PET-OMAD-S (machine-learned potential) gives M-YTaO4 [C2/c] (remark: without LO-TO splitting) a highest zone-center phonon frequency of 803 cm⁻¹. In the lab, it shows a highest zone-centre phonon of 825 cm⁻¹ (powder, Raman at room temperature). PET-OMat-S (machine-learned potential) predicts that CsPbCO$_3$F [P$\bar{6}$m2] (under biaxial strain of +1% in the (0001) plane) (remark: without LO-TO splitting) has a highest zone-center phonon frequency of 1381 cm⁻¹. Measurements on unstrained CsPbCO3F (P-6m2) find a highest zone-centre phonon of 1407 cm⁻¹ (vibrational spectroscopy). DFT (r2SCAN) gives Sr$_2$Y$_2$CuAgSe$_6$ [Amm2] (remark: without LO-TO splitting) a highest zone-center phonon frequency of 201 cm⁻¹. PET-OMat-S (machine-learned potential) predicts that In3GaP2Sb2 [C2/m] (on the lattice of In3GaAs2Sb2) (remark: without LO-TO splitting) has a highest zone-center phonon frequency of 177 cm⁻¹. PET-OMat-S (machine-learned potential) gives breithauptite (NiSb) (remark: without LO-TO splitting) a highest zone-center phonon frequency of 256 cm⁻¹. DFT-PBEsol gives Cd$_6$Hg$_2$Se$_5$Te$_3$ [P3m1] (remark: without LO-TO splitting) a highest zone-center phonon frequency of 187 cm⁻¹. DFT-PBEsol gives K$_2$Na$_4$BiAs [Pmm2] (remark: without LO-TO splitting) a highest zone-center phonon frequency of 200 cm⁻¹. DFT (r2SCAN) predicts that MgBi$_2$ZrO$_6$ [R$\bar{3}$] (remark: without LO-TO splitting) has a highest zone-center phonon frequency of 683 cm⁻¹. hybrid DFT (HSE06) predicts that FeGa [Pm$\bar{3}$m] (lattice parameters set to FeAl values) (remark: without LO-TO splitting) has a highest zone-center phonon frequency of 262 cm⁻¹. hybrid DFT (HSE06) predicts that Rb$_2$PbCd$_2$Te$_4$ [C2/m] (remark: without LO-TO splitting) has a highest zone-center phonon frequency of 162 cm⁻¹. DFT-PBEsol gives Ga2Te5 [I4/m] (+2.4% shear strain between [001] and [110]) (remark: without LO-TO splitting) a highest zone-center phonon frequency of 227 cm⁻¹. DFT-PBEsol predicts that Cs$_3$CuF$_6$ [P$\bar{1}$] (at 4 gigapascals) (remark: without LO-TO splitting) has a highest zone-center phonon frequency of 503 cm⁻¹.